Computed values

vdW-DF3-opt2 gives SrAgSb (P-6m2) a DOS within ~0.2 eV of E$_F$ of 0.151 states/eV per atom.
r²SCAN predicts that AlMn$_3$Cr$_2$ (P4/mmm) (pressure: 10 GPa) has a DOS within ~0.2 eV of E$_F$ of 0.502 states/eV per atom.
r²SCAN gives ZnNb$_4$ (Fmmm) a DOS within ~0.2 eV of E$_F$ of 0.869 states/eV per atom.
rMS-RPBEl gives ordered Rb$_{0.5}$Cs$_{0.5}$O$_3$ (Cmmm) a DOS within ~0.2 eV of E$_F$ of 1.595 states/eV per atom.
LDA gives Hf$_2$MgB$_6$ (P6/mmm) a DOS within ~0.2 eV of E$_F$ of 0.158 states/eV per atom.
AM05 gives SnFeCaSrO$_6$ (F-43m) a DOS within ~0.2 eV of E$_F$ of 0.416 states/eV per atom, a spin polarization near the Fermi level of -49.31 % and a highest spin moment of any atom of 2.938 μB.
r²SCAN predicts that AgCo3Al4 (P4/mmm) has a DOS within ~0.2 eV of E$_F$ of 0.457 states/eV per atom.
LDA gives NiPdCo$_6$ (Pmm2) a DOS within ~0.2 eV of E$_F$ of 1.024 states/eV per atom, a spin polarization near the Fermi level of -68.63 % and a highest spin moment of any atom of 1.655 μB.
AM05 gives Ti$_2$CSb (P6$_3$/mmc) a DOS within ~0.2 eV of E$_F$ of 0.660 states/eV per atom.
LDA predicts that Zn$_2$PbSe$_2$Te (Immm) has a DOS within ~0.2 eV of E$_F$ of 0.221 states/eV per atom.
MS-PBEl predicts that Ta3Mo2Rh (P4/mmm) has a DOS within ~0.2 eV of E$_F$ of 0.634 states/eV per atom.
In the lab, Nd2CuO4 (I4/mmm) at ambient pressure shows an ordered moment of 1.3 μB (for Nd, 0.4 K, neutron diffraction). PBEsol gives Nd2CuO4 (I4/mmm) (at 1.5 GPa) a DOS within ~0.2 eV of E$_F$ of 1.668 states/eV per atom, a spin polarization near the Fermi level of 95.43 % and a highest spin moment of any atom of 2.711 μB.
LDA predicts that AgZr$_3$Hf$_3$Sb$_2$ (P-62m) has a DOS within ~0.2 eV of E$_F$ of 0.708 states/eV per atom.
PBEsol+SOC predicts that SrCuO2 (Cmcm) (-2% uniaxial strain along [010]) has a DOS within ~0.2 eV of E$_F$ of 0.731 states/eV per atom, a highest spin moment of any atom of 0.109 μB and a maximum absolute local orbital moment of 0.013 μB.
PBEsol gives Mg2Co2Ga (Immm) (on the lattice of Mg2Pd2Ga) a DOS within ~0.2 eV of E$_F$ of 0.882 states/eV per atom, a spin polarization near the Fermi level of -43.81 % and a highest spin moment of any atom of 0.714 μB.
PBEsol predicts that Ni$_5$Pt$_2$Co (I4/mmm) (uniaxial strain ∥ [001]: +0.75%) has a DOS within ~0.2 eV of E$_F$ of 1.385 states/eV per atom, a spin polarization near the Fermi level of -68.06 %, a highest spin moment of any atom of 1.858 μB, a strain energy of 0.302 meV/atom and an axial stress under uniaxial loading (tensile positive) of 1.018 GPa.
SOGGA gives Ga$_2$CuBa (Cmcm) a DOS within ~0.2 eV of E$_F$ of 0.462 states/eV per atom.
mBEEF gives CoRhAs2 (P21/m) a DOS within ~0.2 eV of E$_F$ of 0.524 states/eV per atom.
v2-sregTM predicts that Cu$_5$Ni$_3$ (P4mm) (uniaxial strain ∥ [110]: +1%) has a DOS within ~0.2 eV of E$_F$ of 0.890 states/eV per atom.
PBEsol gives ordered Ba$_{0.5}$Sr$_{0.5}$Co$_2$C$_2$ (I422) (at the lattice parameters of SrCaCo$_4$C$_4$) a DOS within ~0.2 eV of E$_F$ of 0.539 states/eV per atom.
BEEF-vdW predicts that 6R-TaSe$_2$ ((0001) biaxial strain, ε = +1%) has a DOS within ~0.2 eV of E$_F$ of 0.645 states/eV per atom.
HSE06 gives face-centered cubic Ir (+3% biaxial strain in (110), no Poisson relaxation) a DOS within ~0.2 eV of E$_F$ of 0.711 states/eV per atom and an average Fermi velocity of 9.704 10⁵ m/s.
LDA predicts that TaSi$_3$C$_4$ (Amm2) (pressure: 3 GPa) has a DOS within ~0.2 eV of E$_F$ of 0.257 states/eV per atom.
HSE06 predicts that MoP$_2$ (Cmc2$_1$) (uniaxial strain ∥ [100]: +1.5%) has a DOS within ~0.2 eV of E$_F$ of 0.126 states/eV per atom, a strain energy of 3.168 meV/atom and an axial stress under uniaxial loading (tensile positive) of 4.537 GPa.
HSE06+D3(BJ) gives Ta2GeSeTe (P3m1) a DOS within ~0.2 eV of E$_F$ of 0.234 states/eV per atom.
r2SCAN+SOC gives MnP-type MoAs ((001) biaxial strain, ε = +2%) a DOS within ~0.2 eV of E$_F$ of 0.562 states/eV per atom.
LDA predicts that RuTa$_3$ (P4/mmm) ((001) biaxial strain, ε = +1.5%) has a DOS within ~0.2 eV of E$_F$ of 0.481 states/eV per atom and an average Fermi velocity of 5.152 10⁵ m/s.
rSCAN gives MgHg2SSe2 (P3m1) a DOS within ~0.2 eV of E$_F$ of 0.340 states/eV per atom.
rev-vdW-DF2 gives PdPtIrSi$_3$ (P4mm) (pressure: 20 GPa) a DOS within ~0.2 eV of E$_F$ of 0.486 states/eV per atom.
PBEsol predicts that SiGe$_3$C (Imm2) has a DOS within ~0.2 eV of E$_F$ of 0.052 states/eV per atom.
r²SCAN predicts that Cd$_3$GeTe$_4$ (Pm-3m) has a DOS within ~0.2 eV of E$_F$ of 0.264 states/eV per atom.
r²SCAN predicts that Ga$_2$V$_6$C (I4/mmm) ((100) biaxial strain, ε = -1.5%) (remark: doubtful: the cells may differ in a second way, such as a distortion that only some of them made, so their differences needn't come from the stated change) has a DOS within ~0.2 eV of E$_F$ of 0.638 states/eV per atom, a strain energy of -1.860 meV/atom and a mean in-plane stress (negative in compression) of -0.782 GPa.